Calculated properties

BEEF-vdW predicts that SrCO3 (R3m) (-0.75% uniaxial strain along [0001]) has an atomic volume of 14 Å^3/atom. Measurements on unstrained SrCO3 (Pnma) find a volume of 12.84 Å³/atom (diffraction).